Simulation summary

With PBEsol, we obtain for K2PdH6 in Fm-3m, no. 225 (remark: doubtful) an orientationally averaged effective hole mass (harmonic average) of 2.558 m₀.
Calculations on TaNbRuCo3 in R3m, no. 160 with MS1 yield an average DOS within approximately ±0.2 eV of the Fermi level of 0.878 states/eV per atom, a spin polarization P close to the Fermi level of 12.37 % and a maximum local spin moment of 1.373 Bohr magnetons.
With r²SCAN, we obtain for MnRh2In in P4/mmm, no. 123 (biaxial ε∥ = -1%, (001) plane) a lattice parameter a of 3.099 Å, a lattice constant c of 6.292 Å, a crystallographic density Dx of 10.32 g/cc, an average nearest-neighbor distance of 2.676 Å, a shortest center-to-vertex distance in the In coordination polyhedron of 2.744 Å and a longest In–X distance (X = first-shell neighbor) of 3.146 Å.
With AM05, we obtain for Cs2Te3 in Cmc21 (+2% uniaxial strain along [100], other dimensions held) a computed lowest direct band-gap energy E_dir of 0.671 eV.
With r²SCAN, we obtain for AgBGeS4 in I-4 an orientationally averaged effective hole mass (harmonic average) of 2.169 m₀, an arithmetic mean of the Voigt and Reuss shear moduli of 23.37 GPa, an isotropic Young's modulus in the Voigt–Reuss–Hill (VRH) scheme of 61.79 GPa, a c11 of 88.25 GPa and a c12 of 30.62 GPa.
Calculations on CoSe2 in C2/m (at 3 GPa) with mTASK yield an average DOS within approximately ±0.2 eV of the Fermi level of 0.259 states/eV per atom.
With PET-OMat-S (machine-learned potential), we obtain for MnFe5Tl4 in P4/mmm (remark: doubtful: it relaxed to a cell whose proportions differ from the given one's by over 8%) a mean atomic volume of 16.9 Å³ per atom.
Calculations on SnGe2SSe2 in P3m1, no. 156 with PET-MAD-S 1.6 (machine-learned potential) (remark: doubtful: it relaxed to a cell whose proportions differ from the given one's by over 8%) yield a formation enthalpy of -0.24 eV atom⁻¹.
With PET-OMat-S (machine-learned potential), we obtain for Co6BGa2 in P-62m a formation enthalpy of -0.13 eV atom⁻¹.
With MACE-MPA-0 (machine-learned potential), we obtain for Ru7Rh in P-6m2, no. 187 a formation enthalpy of 0.00 eV atom⁻¹.
With LDA, we obtain for Rb2SnH5F in I4mm an orientationally averaged effective hole mass (harmonic average) of 0.764 m₀.
With HSE06, we obtain for Ta2Pd in I4/mcm (on the lattice of Ta2Ni) a computed energy gap of 0.00 eV.
Calculations on GdNbSe4 in C2/c with PBEsol yield a net spin moment of 1.17 Bohr magnetons per atom.
As measured, PuO2 (Fm-3m) has a band gap of 2.8 eV (film, 295 K, optical absorption). Calculations on plutonium dioxide in I41/amd, no. 141 with PBEsol (remark: doubtful) yield a computed energy gap of 0.00 eV.
With MACE-MPA-0 (machine-learned potential), we obtain for ZrV2C in Cmcm, no. 63 a compression modulus of 188 GPa.
With PBEsol, we obtain for Fe6Si in R-3m (at 5 GPa) a lattice parameter a of 3.891 Å, a lattice constant c of 16.84 Å, a crystallographic density Dx of 8.192 g/cc, an average nearest-neighbor distance of 2.375 Å, a shortest center-to-vertex distance in the Fe coordination polyhedron of 2.371 Å and a longest Fe–X distance (X = first-shell neighbor) of 2.435 Å.
Calculations on C20H20AsF6O4S12 in P-1, no. 2 (under 2 GPa pressure) with r2SCAN+D3(BJ) yield a lowest zone-center optical phonon frequency (negative if imaginary) of 41.34 cm-1.
With HSE06, we obtain for Zr2Ni4GaSb in P-3m1, no. 164 (uniaxial strain ε = -1% along [1-100]) an average DOS within approximately ±0.2 eV of the Fermi level of 0.402 states/eV per atom, a strain energy of 0.907 meV/atom and a uniaxial stress σ (positive in tension) of -2.035 GPa.
Calculations on Sc4PbAsTe2 in P2/m, no. 10 with PET-OMat-S (machine-learned potential) yield a formation enthalpy of -1.02 eV atom⁻¹.
With WC, we obtain for SrLiP in P63/mmc a c33 of 74.69 GPa, a c44 of 42.31 GPa, a Poisson's ratio νH in the Hill approximation of 0.175, an aggregate compressional wave velocity VP of 5.653 km/s, a transverse elastic wave velocity in the polycrystal of 3.550 km/s and a θD from elastic constants of 416.6 K.
With r²SCAN, we obtain for Co6RuNi in Pmm2, no. 25 a crystallographic density Dx of 9.591 g/cc, an average nearest-neighbor distance of 2.454 Å, a lattice parameter a of 2.495 Å, a b lattice parameter of 8.150 Å, a lattice constant c of 4.372 Å and a ⟨dNN⟩ (Ru site, 12-fold coordination) of 2.531 Å.
Calculations on sodium niobate in P4mm, no. 99 (+3.6% [001]/[110] shear strain) with LDA (remark: doubtful) yield an orientationally averaged effective hole mass (harmonic average) of 1.566 m₀.
With r2SCAN+rVV10, we obtain for MoSnTe4 in Cmc21, no. 36 a mean atomic volume of 29.5 Å³ per atom.
With LDA, we obtain for C15 HfW2 a compression modulus of 249 GPa.
Calculations on pyrite-type platinum pernitride (-1.5% (111) biaxial strain, out-of-plane dimension fixed) with HSE06 yield a computed energy gap of 2.88 eV.
Calculations on Sc4C2SbAs in P-6m2 with PET-MAD-S 1.6 (machine-learned potential) yield a c44 of 72.17 GPa, a Poisson's ratio νH in the Hill approximation of 0.254, an aggregate compressional wave velocity VP of 5.898 km/s, a transverse elastic wave velocity in the polycrystal of 3.389 km/s and a θD from elastic constants of 434.4 K.
With N12, we obtain for Hf2AlC MAX phase (remark: without LO-TO splitting) a highest-frequency Γ mode without LO–TO splitting of 641 cm-1.
With r²SCAN, we obtain for Ga2Al2B3P7 in R3m, no. 160 a formation enthalpy of -0.31 eV atom⁻¹.
With mTASK, we obtain for Li9BiSb2 in Immm, no. 71 (biaxial ε∥ = +0.75%, (001) plane) a computed energy gap of 2.12 eV.
Calculations on Mg2AgAlS4 in Ama2, no. 40 with LDA (remark: doubtful: it includes the strain energy of another functional's geometry) yield a formation enthalpy of -1.17 eV atom⁻¹.
With PBEsol, we obtain for ordered Rb2Zn0.5Cd0.5Ge0.5Sn0.5 in Cm, no. 8 (cell parameters taken from Rb4ZnCdPbSn) (remark: doubtful: the gap is so narrow that the bands may be inverted) an average electron effective mass of 0.27 m₀.
With SevenNet-0 (machine-learned potential), we obtain for SmCoSi in P4/nmm, no. 129 (under 9 GPa pressure) a mean atomic volume of 16.5 Å³ per atom.